Calculated properties

- tetragonal ScAgOSe (I4_1md): MACE-MPA-0+D3(BJ) (machine-learned potential) heat of formation -1.48 eV/atom
- trigonal In3PAs2 (P3m1), P3m1 ordering, 17% unlike pairs: PET-OMat-S (machine-learned potential) energy relative to the ordered P63mc structure -0.342 meV per atom
- SnGe3Si2N8 (Pm), +1% biaxial strain in the (001) plane: HSE06 hybrid DFT calculated lowest direct bandgap 3.438 eV
- monoclinic ordered W0.5Mo0.5 (P2/m), ε_biax = +3% in the (001) plane: PW91 calculated band-gap energy 0.00 eV
- orthorhombic Zr3NbN4 (Cmmm), +2.25% shear, axes [001] and [010]: DFT (PBEsol) mean NN distance 2.248 Å, minimum first-shell distance around N 2.242 Å, longest N bond length in the first coordination shell 2.265 Å
- trigonal Al3As2Sb (P3m1): DFT (PBE) density 3.796 g/cm3, mean NN distance 2.516 Å, cell parameter a 4.171 Å, unit-cell parameter c 10.24 Å, average distance from the Al site to its 4 nearest neighbors 2.558 Å
- α-nickel monosulfide (P6_3/mmc), ε_biax = +1.2% in the (0001) plane: r2SCAN meta-GGA (remark: without LO-TO splitting) highest Γ-point phonon frequency 291 cm⁻¹; vs experimental value: unstrained NiS (R3m): highest zone-centre phonon 370 cm⁻¹ (Raman)
- BaNi9P5 (P63/mmc): DFT (PBE) largest on-site spin moment 0.000 μ_B
- cubic K2TaNbO6 (Fm-3m), at 7.5 GPa: DFT-LDA cell parameter a 7.832 Å, density 6.194 g/cm3, mean NN distance 2.119 Å, minimum first-shell distance around Nb 1.955 Å, longest Nb bond length in the first coordination shell 1.955 Å, volume change -3.245 %
- CoC2N2S2, two-dimensional (2D) nanosheet, biaxially strained in plane by +1%: DFT (PBE) net spin moment 0.14 μB/atom
- monoclinic ordered Ga0.5Al0.5As (Cm): PBE0@PBE calculated lowest direct bandgap 2.232 eV
- rhombohedral ordered In0.5Al1.5O3 (R3), ε_biax = -1.2% in the (0001) plane: HSE06@PBE calculated lowest direct bandgap 5.645 eV